Computed values

Compound & Symmetry & System & Functional & Remark & Result & measured \\
\hline
BiTiBaNaO6 & F-43m & +2% uniaxial strain along [001], other dimensions held & PBEsol & - & calculated smallest direct gap 0.522 eV & - \\
Pt$_2$Co$_3$Fe$_5$ & P4/mmm & - & PBEsol & - & volume per atom 12.0 Å3/atom & - \\
Pb$_4$HgRh & I422 & +1.5% uniaxial strain along [100], other dimensions held & r2SCAN & - & DOS within ~0.2 eV of E$_F$ 0.560 states/eV per atom; strain energy E$_s$ 1.298 meV per atom; uniaxial normal stress (compression negative) 1.139 GPa & - \\
smithsonite (ZnCO$_3$) & - & +2.25% biaxial strain in the (0001) plane & PBEsol & - & calculated electronic band gap 3.61 eV & - \\
Ga$_4$AsSb$_3$ & Amm2 & - & PBE+D3 & - & calculated electronic band gap 0.00 eV & GaAs0.25Sb0.75 (alloy, F-43m): band gap 0.68 eV (polycrystal, 300 K, optical) \\
VDy$_2$Se$_5$ & Pbam & - & PBE & - & cell length a 8.115 Å; lattice parameter b 11.58 Å; unit cell dimension c 3.834 Å & - \\
Al$_4$Cu$_3$Ag$_3$La$_2$ & Amm2 & -1.6% uniaxial strain along [010] & r2SCAN & - & calculated electronic band gap 0.00 eV & - \\
B2 RuTi & Pm$\bar{3}$m & at 6 GPa & MACE-MPA-0 (machine-learned potential) & - & volume per atom 14.2 Å3/atom & RuTi (Pm-3m) at ambient pressure: volume 14.47 Å³/atom (diffraction) \\
L12 PtPd$_3$ & Pm$\bar{3}$m & - & rev-vdW-DF2 & - & Poisson's ratio (Hill) 0.386; polycrystalline longitudinal sound velocity 4.396 km s⁻¹; polycrystalline shear wave velocity 1.892 km s⁻¹; Debye temperature Θ$_D$ from the average sound velocity 258.1 K & - \\
ScLa & P4/mmm & -2% biaxial strain in the (001) plane & LDA & - & DOS within ~0.2 eV of E$_F$ 1.081 states/eV per atom; Fermi velocity averaged over the Fermi surface 4.010 10⁵ m/s & - \\
cubic ZrBaO$_3$ & Pm$\bar{3}$m & +2.4% biaxial strain in the (110) plane, other dimensions held & PBE & - & wavenumber of the lowest-lying optical phonon at the Brillouin zone centre (negative if imaginary) 16.29 cm⁻¹; relative permittivity ε$_r$ (electronic contribution, averaged over directions) 4.887; polarization-averaged long-wavelength refractive index 2.211 & unstrained ZrBaO3 (Pm-3m): electronic permittivity 4 \\
LiBiO3 & R-3 & on the lattice of LiNbO3 & r2SCAN & - & mean nearest-neighbour distance 2.011 Å; mean Bi-site bond distance (CN = 6) 2.090 Å & - \\
Hf$_2$ZrPb$_3$O$_9$ & P4mm & - & PBEsol & - & calculated smallest direct gap 2.598 eV & - \\
AlI$_3$ & - & 2D form & PBE & - & calculated smallest direct gap 2.453 eV & - \\
chalcopyrite GaCuS$_2$ & - & - & PBEsol & - & electron effective mass 0.13 m_0 & electron mass 0.13 m_e (phase-shift-difference) \\
GeSn$_3$Zn$_2$O$_6$ & P4mm & - & rev-vdW-DF2 & - & hole conductivity effective mass (directional harmonic mean) 0.862 m_0 & - \\
Sb2Sc2Se3Te3 & Pm & - & LDA & - & enthalpy of formation -0.73 eV atom⁻¹ & - \\
NiSi & Pmmn & - & PBEsol & without LO-TO splitting & highest phonon wavenumber at q = 0 (without LO–TO splitting) 426 cm⁻¹ & NiSi (Pnma): highest zone-centre phonon 398 cm⁻¹ (film, Raman scattering at room temperature) \\
D022 NbAl3 & I4/mmm & +2.25% biaxial strain in the (001) plane, other dimensions held & PBEsol & - & wavenumber of the lowest-lying optical phonon at the Brillouin zone centre (negative if imaginary) 165.7 cm⁻¹ & - \\
ReSTe & P63mc & - & vdW-DF2 & doubtful: it relaxed to a cell whose proportions differ from the given one's by over 8% & volume per atom 24.8 Å3/atom & ReSTe (F-43m): volume 21.19 Å³/atom (diffraction) \\
GaAgSeTe & P3m1 & -1.6% uniaxial strain along [0001] & PBE+D3(BJ) & - & DOS within ~0.2 eV of E$_F$ 0.352 states/eV per atom; Fermi velocity averaged over the Fermi surface 6.265 10⁵ m/s & - \\
GeCSi$_6$ & Cm & -3.6% biaxial strain in the (100) plane & r2SCAN & - & volume per atom 17.1 Å3/atom & - \\
HgZnAu$_2$Ca$_3$Sr$_3$ & Amm2 & - & PBEsol & - & volume per atom 30.0 Å3/atom & - \\
Ti$_2$SrBaO$_6$ & Fm$\bar{3}$m & - & BLYP & - & electron effective mass 0.59 m_0 & - \\
SnTi$_2$MnO$_6$ & R3 & +1.5% biaxial strain in the (0001) plane & PBEsol & - & total magnetic moment per atom 0.50 μB/atom & - \\
SnTiS$_4$ & - & 2D form, +1.5% biaxial strain in its plane & PBE & - & strain energy E$_s$ 3.969 meV per atom; mean normal membrane stress (tension positive) 1.135 N/m & - \\
GaP & - & at 4 GPa & HSE06@PBE & - & calculated electronic band gap 2.24 eV & GaP (F-43m): band gap 2.24 eV (p-type) \\
WNbCN & P3m1 & +1.5% biaxial strain in the (0001) plane & PBEsol & - & volume per atom 10.8 Å3/atom & - \\
monoclinic MnSb$_2$S$_4$ & - & -1.5% biaxial strain in the (001) plane & r2SCAN & - & total magnetic moment per atom 0.71 μB/atom & - \\
FeCr$_5$Se$_3$Te$_3$ & P3m1 & -1.5% biaxial strain in the (0001) plane, other dimensions held & r2SCAN & - & DOS within ~0.4 eV of E$_F$ 0.503 states/eV per atom; spin polarization ratio near the Fermi energy 52.94 %; largest local magnetic moment (spin contribution) 3.751 Bohr magnetons & - \\
anduoite (RuAs$_2$) & - & +1.5% uniaxial strain along [010] & PBEsol & - & volume per atom 16.7 Å3/atom & unstrained RuAs2 (Pnnm): volume 16.61 Å³/atom (diffraction) \\
ZrNb$_3$Ti$_2$N$_6$ & P3m1 & - & SevenNet-l3i5 (machine-learned potential) & - & G$_H$ 96.79 GPa; Young's modulus (Voigt–Reuss–Hill average) 259.6 GPa; C$_{11}$ 391.5 GPa; C$_{12}$ 191.8 GPa; C$_{13}$ 228.3 GPa; C$_{33}$ 374.5 GPa & - \\